HSE06 hybrid DFT run on rhombohedral LaYGeI2 [R3m], +3% biaxial strain in the (0001) plane finished: calculated minimum direct band gap = 1.130 eV
DFT-LDA run on trigonal ordered AlAs0.5Sb0.5 [P3m1] finished: calculated minimum direct band gap = 0.204 eV
revPBE run on cubic magnesium titanium nitride Mg4TiN4 [P-43m] finished: calculated minimum direct band gap = 2.738 eV
GW (G0W0 from LDA) run on antifluorite dilithium telluride finished: calculated minimum direct band gap = 4.480 eV
HSE06+SOC run on hexagonal AlN (aluminium nitride) [P63/mmc] finished: calculated minimum direct band gap = 3.824 eV [expt.: AlN (F-43m): smallest direct gap 5.93 eV (film, spectroscopic ellipsometry)]
DFT (PBEsol) run on trigonal indium gallium aluminum antimonide InGaAl4Sb6 [P3m1], -0.8% biaxial strain in the (0001) plane (remark: doubtful: the gap is so narrow that the bands may be crossed or inverted) finished: calculated minimum direct band gap = 0.142 eV
HSE06@PBE run on trigonal In3GaTeSe3 [P3m1], +1.5% shear strain between [11-20] and [1-100] finished: calculated minimum direct band gap = 0.615 eV
PBE0@PBE run on α-Sr3P2O8 [R-3m], +1.6% biaxial strain in the (0001) plane finished: calculated minimum direct band gap = 8.557 eV
DFT (PBE) run on cubic cesium palladium iodide Cs2PdI6 [Fm-3m], +2% uniaxial strain along [110] finished: calculated minimum direct band gap = 0.192 eV
PBE0@PBE run on triclinic In2Ge4O11 [P-1] finished: calculated minimum direct band gap = 3.628 eV
HSE06@PBE run on orthorhombic zinc silicon nitride [Pna21], +2.25% shear strain between [010] and [001] finished: calculated minimum direct band gap = 4.965 eV
B3PW91 run on hexagonal YN (yttrium(III) nitride) [P-6m2] finished: calculated minimum direct band gap = 1.153 eV [expt.: YN (Fm-3m): smallest direct gap 1.45 eV (powder, optical absorption edge)]